First-principles data

In the lab, ZnFe2O4 (Fd-3m) shows an ordered moment of 3 μB (single crystal, for Fe, 6 K, single-crystal neutron diffraction). tetragonal ZnFe₂O₄ (I4₁/amd) was studied in PBE, where its maximum local spin moment equals 3.785 μB. Bi2FeAlO6 (R3) was studied in PBE+U, where its maximum local spin moment equals 3.866 μB. Within HSEsol, a neutral vacant Se site in trigonal HfSSe (P-3m1) (24-atom cell) is found to have a maximum local spin moment of 0.066 μB. Within PBE, a (0001) slab of hexagonal MnZn₃ (P6₃/mmc) (6.5 Å film) is found to have a maximum local spin moment of 3.735 μB. Within PW91, the (110) surface of Rb2KCrF6 (Fm-3m) (12.7 Å film) is found to have a maximum local spin moment of 2.770 μB. Within PBEsol, substitutional As on the Se site in orthorhombic LiGaSSe (Pmn2₁) (12.5% As) is found to have a maximum local spin moment of 0.251 μB. MgGeFe4O8 (F-43m) was studied in HSE06, where its maximum local spin moment equals 3.796 μB. Within PBEsol, a neutral C vacancy in 3C-SiC (F-43m) (54-atom cell) is found to have a maximum local spin moment of 0.000 μB. CsMnCl3 (R3m) was studied in PBE, where its maximum local spin moment equals 4.706 μB. An isolated sheet of monoclinic FePS₃ (C2/m) (1 layer) was studied in LDA, where its maximum local spin moment equals 3.113 μB. Within PBE, a sheet of CoNiBr4 (C2/m) (2 layers) is found to have a maximum local spin moment of 2.455 μB. Within r2SCAN, orthorhombic MnNiF₄ (Cmmm) is found to have a maximum local spin moment of 4.150 μB. Within PBEsol, the (100) surface of VSnO4 (Cmmm) (13.0 Å film) is found to have a maximum local spin moment of 1.030 μB. Within r2SCAN, a neutral Li vacancy (site 1 of 2) in Li2FeNiO4 (I-4m2) (32-atom cell) is found to have a maximum local spin moment of 3.024 μB. Within r2SCAN, monoclinic MnSe₂O₆ (P2₁/c) is found to have a maximum local spin moment of 2.819 μB. When MnS (α, Fm-3m) is measured, the ordered moment is 5 μB (for Mn, 4.2 K). rhombohedral MnS (R-3m) was studied in PBEsol, where its maximum local spin moment equals 4.487 μB. An isolated sheet of rhombohedral GeCrTe₃ (R-3) (2 layers) was studied in LDA+U, where its maximum local spin moment equals 3.358 μB. Within r2SCAN, a (110) slab of cubic Cs₂MoTlF₆ (Fm-3m) (6.8 Å film) is found to have a maximum local spin moment of 1.641 μB. Within revPBE, Rb2CrF6 (Fm-3m) is found to have a maximum local spin moment of 1.679 μB. Within HSE03, an isolated sheet of Cr₃CoS₄Br₄ is found to have a maximum local spin moment of 3.111 μB. A (001) slab of monoclinic MnWO₄ (P2/c) (10.0 Å film) was studied in SCAN, where its maximum local spin moment equals 4.462 μB. A neutral Si vacancy (site 1 of 3) in Ge3Si3N8 (Pm) (28-atom cell) was studied in PBEsol (remark: doubtful), where its maximum local spin moment equals 0.352 μB. The (001) surface of VF2 (P42/mnm) (8.2 Å film) was studied in PBE, where its maximum local spin moment equals 2.752 μB. Within r2SCAN, rhombohedral InGaCuO₄ (R3m) is found to have a maximum local spin moment of 0.670 μB.